Simulation summary

| formula | space group | case | method | remark | formation energy [eV/atom] | lab value |
|---|---|---|---|---|---|---|
| Ba2AuIn3Al4 | P-4m2, #115 | - | PET-OMat-S (machine-learned potential) | - | -0.34 | - |
| GdNiAl | P-62m | - | GGA-PBEsol | - | -0.59 | - |
| ScPt2In | P4/mmm | - | DFT-LDA | doubtful: it includes the strain energy of another functional's geometry | -0.90 | - |
| NbW8 | I4/mmm, #139 | - | PET-OMat-S (machine-learned potential) | - | -0.03 | - |
| AgCuAl2S4 | I-42m | - | GGA-PBEsol | - | -0.78 | - |
| Hf2Ru | P4/mmm, #123 | - | PET-MAD-S 1.6 (machine-learned potential) | - | -0.55 | - |
| CrCoPt2 | I4/mmm, #139 | - | optPBE-vdW | not the ground state | -0.13 | - |
| Cu2MoSe4 | I-42m | - | optB86b-vdW | doubtful: it includes the strain energy of another functional's geometry | -0.30 | - |
| CrRh2 | P63/mmc, #194 | - | DFT-LDA | doubtful: it includes the strain energy of another functional's geometry | -0.10 | - |
| MgZn2-type TiZn2 | - | - | HSE | doubtful: it includes the strain energy of another functional's geometry | -0.23 | - |
| HfZrTaS6 | P312, #149 | 2D form, 1 layer | r²SCAN+D3(BJ) | - | -1.56 | - |
| chalcopyrite AgInS2 | I-42d, #122 | - | SCAN | doubtful: it includes the strain energy of another functional's geometry | -0.58 | - |
| hexagonal Ni3Sn | - | - | PET-OMat-S (machine-learned potential) | - | -0.18 | formation enthalpy = -93.8 kJ/mol |
| Ag2BrCl3 | Pm | - | r²SCAN+D4 | - | -0.52 | - |
| Te4O9 | R-3, #148 | - | r²SCAN | doubtful: it includes the strain energy of another functional's geometry | -1.03 | - |
| SnGeSe4 | P2/m, #10 | - | rev-vdW-DF2 | - | -0.22 | - |
| In4PSb3 | R3m, #160 | - | GGA-PBEsol | - | -0.07 | - |
| RbK2I3 | Immm, #71 | - | DFT-LDA | doubtful: it includes the strain energy of another functional's geometry | -1.74 | - |
| WRh2 | I41/amd, #141 | - | r²SCAN | - | -0.18 | - |
| AgSbS2 | P4mm, #99 | - | WC | doubtful: it includes the strain energy of another functional's geometry | -0.15 | AgSbS2 (phase not stated): formation enthalpy = -103 kJ/mol (298 K, EMF) |
| MnCoNiSe3 | P21/m | - | rVV10 | doubtful | -0.26 | - |
| W3Al8 | C2/m, #12 | - | r²SCAN | - | -0.20 | - |
| Zn2C2P3N | Cc, #9 | - | r²SCAN | - | 0.28 | - |
| BaYAgSSe2 | Cmcm, #63 | - | HSE | - | -1.81 | - |